DFT results

Calculations on Mo₂Re₂TaTi [Pm] (2 + 2 superlattice) with PET-OMAD-S (machine-learned potential) yield a compression modulus of 240 GPa.
With MACE-MPA-0 (machine-learned potential), we obtain for HfN₂TiW₄ [P4mm] (1 + 1 superlattice) a compression modulus of 287 GPa.
Calculations on AlAu₂Hf₄In [P4/nmm] (2 + 2 superlattice) with PET-OMat-S (machine-learned potential) yield a compression modulus of 115 GPa.
Calculations on AlInSn₃Sr₂ [C2/m] (2 + 2 superlattice) with SevenNet-l3i5 (machine-learned potential) yield a compression modulus of 33 GPa.
Calculations on AsHfV₂ [Cmcm] with PET-MAD-S 1.6 (machine-learned potential) yield a compression modulus of 151 GPa.
With PBEsol, we obtain for Cd₂SSe [P3m1] (3 + 3 superlattice) a compression modulus of 56 GPa.
Calculations on CdInNaS₃ [Cm] with PET-OMat-S (machine-learned potential) yield a compression modulus of 38 GPa.
With PBEsol, we obtain for Zn4SeTe3 [R3m] a compression modulus of 53 GPa.
Calculations on B₂MoO₈W [P-4] (1 + 1 superlattice) with SevenNet-l3i5 (machine-learned potential) yield a compression modulus of 17 GPa.
With MACE-MPA-0 (machine-learned potential), we obtain for PdPtSb₂Tm₂ [P-4m2] (1 + 1 superlattice) a compression modulus of 102 GPa.
With MACE-MPA-0 (machine-learned potential), we obtain for Ba₂MgS₂Se₂Sr [P2/m] (2 + 2 superlattice) a compression modulus of 45 GPa.
Calculations on Nb2SeS [Pmm2] (1 + 1 superlattice) with SOGGA yield a compression modulus of 181 GPa.
Calculations on SeSn₆Te [Pmmm] (1 + 1 superlattice) with SevenNet-0 (machine-learned potential) yield a compression modulus of 39 GPa.
With LDA, we obtain for Fe₂MoPt₄W [P4/mmm] (1 + 1 superlattice) a compression modulus of 283 GPa.
Calculations on Ge₄HfZr [C2/m] (2 + 2 superlattice) with PET-MAD-S 1.6 (machine-learned potential) yield a compression modulus of 103 GPa.
With HSE06, we obtain for AgGaS₂ (silver gallium sulfide) [P-4m2] a compression modulus of 65 GPa. In the lab, AgGaS2 (chalcopyrite, I-42d) shows a bulk modulus of 67 GPa.
With MACE-MPA-0 (machine-learned potential), we obtain for Co₄CuTa [F-43m] a compression modulus of 223 GPa.
With PET-MAD-S 1.6 (machine-learned potential), we obtain for Cu₂Pd₃Sb [Cmmm] a compression modulus of 129 GPa.
Calculations on AlAg [P-6m2] (3 + 3 superlattice) with EAM (force field) yield a compression modulus of 93 GPa.
With PET-OMat-S (machine-learned potential), we obtain for Au₃GaSe₂Te₂ [Cm] (2 + 2 superlattice) a compression modulus of 57 GPa.
With r²SCAN, we obtain for CdGa₂Ti [P4/mmm] a compression modulus of 103 GPa.
Calculations on galena (lead sulfide) with optB86b-vdW yield a compression modulus of 60 GPa. Measurements on PbS (Fm-3m) find a bulk modulus of 59.3 GPa (galena).
Calculations on CuMnNaSeTe [P3m1] (1 + 1 superlattice) with SevenNet-0 (machine-learned potential) yield a compression modulus of 32 GPa.
Calculations on B4 magnesium sulfide with WC yield a compression modulus of 55 GPa. In experiments on MgS (Fm-3m), the bulk modulus is 78.9 GPa (powder, high-pressure equation of state).
Calculations on rock-salt lead selenide with PET-MAD-S 1.6 (machine-learned potential) yield a compression modulus of 48 GPa. In the lab, it shows a bulk modulus of 48.5 GPa.
With Stillinger-Weber (force field), we obtain for Hg₄SeTe₃ [P3m1] a compression modulus of 44 GPa.
With PET-OMat-S (machine-learned potential), we obtain for C11b Cr2Al [I4/mmm] a compression modulus of 106 GPa.
With PET-OMat-S (machine-learned potential), we obtain for Fe₂Mn₂NbTa [Imm2] (1 + 1 superlattice) a compression modulus of 183 GPa.
Calculations on RuWO4 [Cmmm] (1 + 1 superlattice) with WC yield a compression modulus of 283 GPa.
Calculations on B₄Mo₂NbV [Amm2] with PET-OMAD-S (machine-learned potential) yield a compression modulus of 261 GPa.
Calculations on AgCuS₄Sc₂ [I-4] (1 + 1 superlattice) with MACE-MPA-0 (machine-learned potential) yield a compression modulus of 59 GPa.
Calculations on NbS₄Ta [P-3m1] (1 + 1 superlattice) with rVV10 yield a compression modulus of 48 GPa.